{"formula": "Al4N3P", "sg": "P-43m", "case": "+2.25% biaxial strain in the (001) plane, other dimensions held", "xc": "HSE06", "calculated direct gap Eg,dir [eV]": 0.698}
{"formula": "magnesite (magnesium carbonate)", "sg": "R-3c, No. 167", "xc": "r2SCAN", "remark": "without LO-TO splitting", "highest optical phonon frequency at Γ [cm-1]": 1460, "measured": "highest zone-centre phonon = 1446 cm⁻¹ (single crystal, Raman)"}
{"formula": "kesterite Ag2ZnSnTe4", "case": "+0.75% (001) biaxial strain", "xc": "evGW0@r2SCAN", "calculated VBM–CBM gap [eV]": 0.80}
{"formula": "tetragonal Ti4IrZn3", "sg": "P4/mmm, No. 123", "xc": "r2SCAN", "ρ [g/cm3]": 7.968, "mean NN distance [angstrom]": 2.693, "cell parameter a [angstrom]": 4.406, "c [angstrom]": 6.225, "mean bond length between the Ti site and its 14 nearest neighbours [angstrom]": 2.876}
{"formula": "orthorhombic Ca3GeO", "sg": "Imma, No. 74", "case": "+2.25% (001) biaxial strain", "xc": "PBEsol", "elastic strain energy [meV per atom]": 8.717, "average in-plane stress (σxx + σyy)/2 (tensile > 0) [GPa]": 2.929}
{"formula": "cubic VRuP", "sg": "F-43m, No. 216", "xc": "PBEsol", "lowest ω_opt(Γ) (< 0 if imaginary) [cm-1]": 255.7}
{"formula": "tetragonal Mg2SnGeAs4", "sg": "I-4, No. 82", "xc": "PBEsol", "bulk modulus K [GPa]": 54}
{"formula": "MgGaAlSeS2Te", "sg": "P1", "case": "+1.6% biaxial strain in the (001) plane, other dimensions held", "xc": "PBEsol", "elastic strain energy [meV per atom]": 3.174, "average in-plane stress (σxx + σyy)/2 (tensile > 0) [GPa]": 1.232}